Formula  Symmetry  System  Method  Remark  Result  experiment
CuF2  Pbca, no. 61  -0.5% uniaxial strain along [100]  rVV10  -  volume 11.4 Å³/atom  unstrained CuF2 (P21/c): volume 11.57 Å³/atom (diffraction)
AsNb2O10Ta  P-4, no. 81  -  GGA-PBEsol  -  calculated band gap 2.84 eV  -
BC2P  Pmm2, no. 25  -  GGA-PBEsol  -  elastic Debye temperature 1435 K  -
NbW3Se8  Pmm2  -  rev-vdW-DF2  doubtful  density of states within about 0.4 eV of the Fermi level 0.262 states/eV per atom  -
ordered Zr0.5Ti0.5O2  Cmmm, no. 65  -0.8% biaxial strain in the (100) plane  rigid-ion Morse (force field)  -  energy relative to the unstrained cell 2.273 meV/atom; mean in-plane stress, positive in tension -3.970 GPa  -
Cr2MoO9  Cmmm, no. 65  -  SevenNet-0 (machine-learned potential)  -  lowest optical phonon at the zone centre (negative if imaginary) -487.8 cm⁻¹  -
Nb2O5  P2/m  -1% uniaxial strain along [010]  r²SCAN  -  calculated smallest direct gap 2.979 eV  unstrained Nb2O5 (orthorhombic, Pbam): band gap 3.5 eV
ordered AlP0.75As0.25  Amm2, no. 38  -  HSE  -  calculated band gap 2.06 eV  -